Within r²SCAN+rVV10, defect chalcopyrite cadmium thiogallate is found to have a calculated minimum direct band gap of 2.76 eV. Experiment gives CdGa2S4 (I-4) a smallest direct gap of 3.44 eV (direct, optical absorption).

monoclinic F4 H1 Na2 (space group P2/m) was studied in r²SCAN+rVV10 (remark: the magnetic order is undecided), where its largest local moment equals 0.48 μ_B, its net magnetization equals 0.13 T and its E(lowest non-FM order) − E(FM) equals 0.0 meV per magnetic atom.

Within DD-r²SCANH with spin-orbit coupling, monoclinic Y(OH)F$_{2}$·H$_{2}$O (space group C2/m) is found to have a calculated band gap of 10.2 eV.

orthorhombic FeCl$_{3}$ (ferric chloride) (space group Imm2) was studied in r²SCAN+U, where its volume equals 29 A^3/atom. When FeCl3 (R-3) is measured, the volume is 23.04 Å³/atom (diffraction).

Within r²SCAN+D4, monoclinic SiCl$_{2}$ (silicon dichloride) (space group C2/m) is found to have a volume of 31 A^3/atom. Experiment gives SiCl2 (C2/c) a volume of 30.35 Å³/atom (293 K, diffraction).

CsRbKTe3 (space group Amm2) was studied in DD-r²SCANH with spin-orbit coupling, where its DD-r2SCANH minimum direct gap minus fundamental gap equals 0.56 eV.

Within the learned potential PET-OMATPES, at its own relaxed structure and not DFT's, CaFe2N2 (space group I41/amd) is found to have a MLFF-relaxed volume of 13.77 A^3/atom, a formation energy (MLIP relaxation, no DFT) of -0.169 eV per atom and a MLIP hull distance at the MLIP-optimized geometry of 284 meV atom⁻¹.

hexagonal Ge1 Li1 P1 (space group P6$_{3}$mc) was studied in r²SCAN+rVV10, where its crystallographic density D$_{x}$ equals 3.29 g/cm^3, its formation energy with respect to competing phases equals 57 meV atom⁻¹ and its cohesive energy equals 3.43 eV per atom.

Within HSE06+D3, tetragonal Br1 I4 La2 Rb1 (space group I4/mcm) is found to have a magnetic moment per atom of 0.0 μ_B/atom.

Within r²SCAN, tetragonal TiAs$_{2}$ (titanium diarsenide) (space group P4/nmm) is found to have a crystallographic density D$_{x}$ of 6.42 g/cm^3, a formation energy with respect to competing phases of 75 meV atom⁻¹, a cohesive energy of 4.11 eV per atom and a DOS at the Fermi level of 0.42 per eV per atom.

Within GGA-PBE, rhombohedral Bi3 Rb1 Zn4 (space group R$\bar{3}$m) is found to have a crystallographic density D$_{x}$ of 6.56 g/cm^3, a formation energy with respect to competing phases of 91 meV atom⁻¹, a cohesive energy of 1.62 eV per atom and a DOS at the Fermi level of 0.23 per eV per atom.

Within r²SCAN, NdFe4Sb12 skutterudite (remark: 4f moments left out) is found to have a magnetic moment per atom of 0.0 μ_B/atom.

Ni(NH3)2I2 (space group Imm2) was studied in r²SCAN+rVV10, where its volume equals 15 A^3/atom.

ScCrP (space group Pnma) was studied in r²SCAN, where its crystallographic density D$_{x}$ equals 4.58 g/cm^3, its formation energy with respect to competing phases equals 129 meV atom⁻¹, its cohesive energy equals 4.63 eV per atom and its DOS at the Fermi level equals 0.72 per eV per atom.

La2Be2MnO7 (space group P21212) was studied in r²SCAN+U, where its calculated minimum direct band gap equals 1.33 eV.

Within r²SCAN, tetragonal Na4 O5 U1 (space group I4/m) is found to have a magnetic moment per atom of 0.0 μ_B/atom.